IrPS (space group P213), +3.6% strain applied along the [001] axis
functional: evGW0@r2SCAN
calculated lowest direct band-gap energy E_dir: 2.904 eV

BiNbO4 (bismuth niobate) (space group C2/c), -2% (001) biaxial strain
functional: LC-ωPBE
calculated lowest direct band-gap energy E_dir: 8.893 eV
strain energy: 7.696 meV atom⁻¹
average in-plane stress (σxx + σyy)/2 (tensile > 0): -4.979 GPa
experimental value: BiNbO4 (P-1): optical gap 3.36 eV (at an unstated temperature, by diffuse reflectance, on a polycrystal)

Ba2SnPbO6 (space group C2/m), +2% strain applied along the [100] axis
functional: r2SCAN meta-GGA
calculated lowest direct band-gap energy E_dir: 0.605 eV

ordered In0.25Ga0.75Sb0.25As0.75 (space group Amm2), at 0.5 GPa
functional: M06
calculated lowest direct band-gap energy E_dir: 1.120 eV

LuCuSe2 (space group Pnma), at the lattice parameters of ScCuSe2
functional: TPSSh
calculated lowest direct band-gap energy E_dir: 1.894 eV

HgCN2 (space group P21/c)
functional: mBJ
calculated lowest direct band-gap energy E_dir: 3.150 eV

CdBeSSe (space group P-4m2)
functional: HSE06 hybrid DFT
calculated lowest direct band-gap energy E_dir: 2.691 eV

AgIrS2 (space group P-3m1), on the lattice of NaIrS2
functional: r2SCAN meta-GGA
calculated lowest direct band-gap energy E_dir: 0.886 eV